Calculated properties

ordered CuIn0.75Ga0.25O2 (C2/m, #12)
functional: PBEsol
cell volume per atom: 13.0 A^3/atom

AuCuIn (Cmcm), -2% biaxial strain in the (001) plane
functional: PET-MAD-S 1.6 (machine-learned potential)
cell volume per atom: 16.8 A^3/atom

V2Cd2O7 (C2/m, #12), biaxial ε_∥ = -3.6%, (001) plane
functional: r2SCAN
cell volume per atom: 13.8 A^3/atom
expt.: unstrained V2Cd2O7 (P-1): volume 12.79 Å³/atom (296 K, diffraction)

bcc Fe (Im-3m, #229)
functional: LAK
remark: doubtful
cell volume per atom: 12.6 A^3/atom
expt.: volume 11.64 Å³/atom (10 K, diffraction)

MgSn5O6 (P4mm), +3% biaxial strain in the (001) plane
functional: rev-vdW-DF2
cell volume per atom: 18.3 A^3/atom

ordered Sn0.5Ge0.25Si0.25 (R3m, #160)
functional: PBE
cell volume per atom: 28.8 A^3/atom

Ti2Si3C5 (P3m1, #156)
functional: SevenNet-0 (machine-learned potential)
cell volume per atom: 11.4 A^3/atom

BaCaTi2O6 (P-6m2)
functional: MACE-MPA-0 (machine-learned potential)
cell volume per atom: 14.0 A^3/atom